DFT results

## SeS (P1), +2% biaxial strain in the (001) plane
rMGGAC results
effective mass of electrons: 0.94 m_0

## Ti5NbC2 (#6)
PBEsol results
heat of formation: -0.43 eV per atom

## Sc2Nb6AsP3 (Amm2)
PET-OMAD-S (machine-learned potential) results
heat of formation: -0.87 eV per atom

## VF4 (P21/c), spins ferromagnetic
r2SCAN+D3(BJ) results
maximum local spin moment: 1.009 Bohr magnetons

## Cd2HgZnS4 (#160)
PBEsol results
heat of formation: -0.53 eV per atom

## MgCoAgIn (#111), keeping the MgIrAgIn lattice
r2SCAN results
net spin moment: 0.37 μB per atom

## In2TeSe (#156)
r2SCAN+D3(BJ) results
average volume per atom: 32.6 Å³ per atom

## V3NbMn4 (#47)
r2SCAN results
DOS within ~0.2 eV of EF: 0.294 states/eV per atom

## Fe2Co3Pt2Ni (#38)
EAM (force field) results
remark: doubtful: it relaxed to a cell whose proportions differ from the given one's by over 8%
bulk modulus K: 225 GPa

## AgAu2AsS4 (#31)
HSE06 results
calculated band gap: 1.73 eV

## Ti5Cu4Al (#123)
r2SCAN-L results
DOS within ~0.2 eV of EF: 1.246 states/eV per atom

## Li2CuBiS4 (I-42m)
WC results
calculated band gap: 0.00 eV

## Ta2CrMn3 (#166), parallel magnetic moments
LDA results
remark: doubtful
average volume per atom: 12.6 Å³ per atom

## CaSnS2 (P4/nmm), started as Pmn21
rMS-RPBEl results
calculated lowest direct bandgap: 0.691 eV

## AgCu2I4 (#111), (110) plane strained biaxially by +2%
r2SCAN results
a: 5.998 angstrom
c lattice constant: 6.486 angstrom
ρ: 5.288 g/cm3
mean NN distance: 2.629 angstrom
minimum distance from I to its nearest neighbors: 2.593 angstrom
distance from I to its farthest first-shell neighbor: 2.816 angstrom

## TaPtCoZn (#216)
PBEsol+SOC results
remark: not the ground state
net spin moment: 0.37 μB per atom

## Ag3LaGa2O6 (#12), ε_[100] = -2%, uniaxial
HSE06 results
distance from Ag to its farthest first-shell neighbor: 2.079 angstrom
mean ε_trans: 0.529 %

## SrPd3Li2 (P6/mmm)
PET-OMat-S (machine-learned potential) results
wavenumber of the lowest-lying optical phonon at the Brillouin zone centre (negative if imaginary): 52.86 cm⁻¹

## PbMnC2O6 (#166)
HSE06 results
maximum local spin moment: 4.601 Bohr magnetons

## Fe5Zn (#65)
r2SCAN results
average volume per atom: 11.9 Å³ per atom

## cubic barium ruthenate
r2SCAN results
average volume per atom: 13.0 Å³ per atom
observed: BaRuO3 (R-3m): volume = 13.78 Å³/atom (diffraction)

## SrZn2InGe (#107)
PET-OMAD-S (machine-learned potential) results
heat of formation: -0.34 eV per atom

## neptunium (#129), (001) plane strained biaxially by +2.4%
SOGGA11 results
average volume per atom: 16.9 Å³ per atom
observed: unstrained Np (Pnma): volume = 19.22 Å³/atom (diffraction)

## TaIrCu4 (F-43m)
optB88-vdW results
wavenumber of the lowest-lying optical phonon at the Brillouin zone centre (negative if imaginary): 100.8 cm⁻¹